Simulation summary

CoMn2Sn (space group Imm2) / r2SCAN / calculated electronic band gap: 0.00 eV
AgErTe2 (space group P3m1) / HSE06 (remark: 4f levels left out) / calculated electronic band gap: 1.70 eV
Ag3AsS4 (space group Pmn21) / HSE06 / calculated electronic band gap: 1.72 eV
InSiTe3 (space group P-31m) / HSE06+D3 / calculated electronic band gap: 0.79 eV
CuGaTeS (space group Cc) / r²SCANh / calculated electronic band gap: 1.60 eV
O20SnTi9 (space group C2/m) / evGW0 / calculated electronic band gap: 3.85 eV
cubic MgO3Si perovskite / HSE06 / calculated electronic band gap: 4.36 eV; vs experimental value: MgO3Si (enstatite, Pbca): band gap = 8.8 eV (300 K, normal-incidence specular reflectance)
LaO6SbSn (space group P312), start: r²SCAN / GW (G0W0 from r²SCAN) / calculated electronic band gap: 5.76 eV
Sc4OsPt3 (space group Im-3m) / r2SCAN / calculated electronic band gap: 0.00 eV
Al3Co5 (space group Cmmm) / r2SCAN / calculated electronic band gap: 0.00 eV
Mg3Ni2O6 (space group C2/m) / r2SCAN / calculated electronic band gap: 0.22 eV
In2Se3 (space group P-3m1) / HSE06+D3 / calculated electronic band gap: 0.46 eV; vs experimental value: In2Se3 (phase not stated): band gap = 1.3 eV
MgZr(BO3)2 (space group R-3) / HSE06 / calculated electronic band gap: 6.06 eV
Sr2LaBiO6 (space group P21/c) / HSE06 / calculated electronic band gap: 3.53 eV
O2PrRb (space group R-3m) / an optimally tuned hybrid (remark: 4f levels left out) / calculated electronic band gap: 5.61 eV
HfLi2P2 (space group P-4m2) / HSE06 / calculated electronic band gap: 1.14 eV
AgCdK (space group Imm2) / r2SCAN / calculated electronic band gap: 0.00 eV
ilmenite BiNaO3 (space group R-3) / r²SCANh / calculated electronic band gap: 2.57 eV; vs experimental value: band gap = 2.6 eV
BCuHg2S4 (space group I-4) / HSE06 / calculated electronic band gap: 1.29 eV
CuHfRbTe3 (space group Pnma) / HSE06 / calculated electronic band gap: 0.59 eV
monoclinic Cu2S3Si / r²SCANh / calculated electronic band gap: 2.40 eV; vs experimental value: band gap = 2.56 eV (powder)
Ca2O3Ra (space group P-3m1) / HSE06 / calculated electronic band gap: 3.67 eV
wurtzite AlAs (space group P63mc) / G0W0 with spin-orbit coupling / calculated electronic band gap: 2.68 eV; vs experimental value: AlAs (F-43m): band gap = 2.16 eV (approximate)
VMo2O6 (space group P42/mnm) / HSE06 / calculated electronic band gap: 0.79 eV
O6Sr3W (space group Fm-3m) / DD-r²SCANH with spin-orbit coupling / calculated electronic band gap: 5.30 eV
GeOSr3 (space group Pnma) / DD-r²SCANH with spin-orbit coupling / calculated electronic band gap: 0.89 eV
LiRuIn2 (space group Fm-3m) / r²SCAN+rVV10 / calculated electronic band gap: 0.00 eV
GeMgO6Te (space group P-31c) / HSE06 / calculated electronic band gap: 4.78 eV
Ag2GeHgSe4 (space group I-42m) / r2SCAN / calculated electronic band gap: 0.00 eV
Ba3GeO (space group Pnma) / DD-r²SCANH with spin-orbit coupling / calculated electronic band gap: 0.68 eV; vs experimental value: optical gap = 0.58 eV (at an unstated temperature, by diffuse reflectance, on a polycrystal)
MoN4Sc3 (space group P-1), start: HSE06 / GW (G0W0 from HSE06) / calculated electronic band gap: 0.51 eV
Dy2Sc (space group P63/mmc) / optB86b-vdW (remark: 4f levels left out) / calculated electronic band gap: 0.00 eV